Simulation summary

rVV10 gives ordered Hf0.5Zr0.5STe [Cm, monoclinic] (under biaxial strain of +2% in the (100) plane, other dimensions fixed) (remark: doubtful: the gap is so narrow that the bands may be crossed or inverted) a computed Eg (direct) of 0.406 eV.
DFT-HSE06 predicts that ordered In0.2Al0.8N [I-4, tetragonal] has a computed Eg (direct) of 4.130 eV. In the lab, In0.2Al0.8N (alloy, P63mc) shows a band gap of 4.44 eV (film, in the basal plane, 300 K, spectroscopic ellipsometry).